First-principles data

| Formula | Symmetry | Case | Theory | Remark | Work function [eV] | lab value |
|---|---|---|---|---|---|---|
| ClFY$_{2}$ | - | sheet | HSE06 | doubtful: this k-mesh is coarse for a metal | 3.83 | - |
| GePb | F$\bar{4}$3m | (110) surface, 18.2 Å thick film | PBE | - | 4.28 | - |
| MnPS$_{3}$ (manganese thiophosphate) | C2/m | sheet, number of layers: 1 | LDA | not the ground state | 5.47 | MnPS3 (layered MPS3 structure, C2/m): work function 5.45 eV (few layers, 13 layers, (001) face, ARPES secondary electron cutoff) |
| NiPdSi$_{2}$ | Pmn2$_{1}$ | (010) surface, 16.1 Å thick film | vdW-DF | - | 4.78 | - |
| AuCu$_{2}$Ni$_{6}$Sn$_{3}$ | P$\bar{3}$m1 | (10$\bar{1}$0) surface, 7.3 Å thick film | PBE | - | 4.60 | - |
| L11 CuNi | - | (11$\bar{2}$0) surface, 7.4 Å thick film | r2SCAN | - | 4.32 | - |
| AuCd-type IrMo | - | (100) surface, 6.7 Å thick film | PBE | - | 4.90 | - |
| NaTl | - | (001) film, about 8 Å thick, with Rb for the outermost Na | revPBE+D3(BJ) | - | 1.81 | - |
| RuPd2NiGe2 | P-4m2 | (001) surface, 12.8 Å film | PBEsol | - | 4.78 | - |
| bcc potassium metal | - | (111) surface, 7.5 Å thick film | PBE | - | 2.21 | K (Im-3m): work function 2.22 eV (average value) |
| YCu2Ge2 | I4/mmm | (100) surface, 6.0 Å film | PBE | - | 4.14 | - |
| Mo$_{2}$W | Fmmm | (001) surface, 6.7 Å thick film | LDA | - | 4.66 | - |
| B20 cobalt monosilicide | P2$_{1}$3 | (001) surface, 8.9 Å thick film | RPBE | - | 4.40 | CoSi (P213): work function 4.87 eV (polycrystal) |
| GeNiSiTi | Pmn2$_{1}$ | (100) surface, 7.6 Å thick film | PBE | - | 4.15 | - |
| O$_{4}$TiV | P$\bar{4}$2$_{1}$m | (100) surface, 6.8 Å thick film | PBEsol | - | 5.36 | - |
| Ba2N | R-3m | (10-11) surface, 16.8 Å film | PBEsol | - | 2.10 | - |
| NiPdSi$_{4}$ | R$\bar{3}$m | (11$\bar{2}$0) surface, 7.9 Å thick film | PBEsol | - | 4.71 | - |
| CV2 | Pbcn | (010) surface, 8.6 Å film | PBE | - | 3.58 | - |
| CoNiGeSi3 | R3m | (11-20) surface, 7.7 Å film | LDA | - | 4.99 | - |
| GeSSe | P2/m | sheet, number of layers: 1 | PBE+D3(BJ) | - | 5.71 | - |
| HfZr | - | (11-20) film, about 10 Å thick, with Ga for the outermost Hf | PBEsol | - | 3.67 | - |
| rock-salt InAs | Fm-3m | (001) surface, 14.1 Å film | PBEsol | - | 4.64 | InAs (zincblende, F-43m): work function 4.55 eV |
| T′-La2CuO4 | I4/mmm | (100) surface, 9.9 Å film | optB88-vdW | - | 4.48 | - |
| RuCoGeSi | P21 | (100) surface, 9.2 Å film | LDA | doubtful | 4.58 | - |
| GeNi$_{2}$Si | P2$_{1}$ | (001) surface, 4.6 Å thick film | PBE | - | 4.65 | - |
| CoNiPd$_{2}$ | Pmm2 | (110) surface, 10.6 Å thick film | PBEsol | - | 5.15 | - |
| ε-Ag$_{3}$Sn | Pmmn | (100) surface, 11.9 Å thick film | PBE | - | 4.41 | - |
| HfPtSe$_{2}$Te$_{2}$ | Pm | sheet, thickness of 2 layers | LDA | doubtful | 5.30 | - |
| InBi | P4/nmm | (100) surface, 12.4 Å film | PBEsol | - | 4.03 | - |
| pyrite palladium diselenide | - | (001) surface, 6.3 Å thick film | PBEsol | - | 5.04 | PdSe2 (puckered pentagonal layered, Pbca): work function 4.88 eV (film, 20 layers, Kelvin probe force microscopy) |
| B2 IrAl | Pm-3m | (110) surface, 14.8 Å film | PBE | - | 4.90 | - |
| AlCo$_{3}$Fe$_{2}$ | P4/mmm | (110) surface, 4.0 Å thick film | PBE | - | 4.72 | - |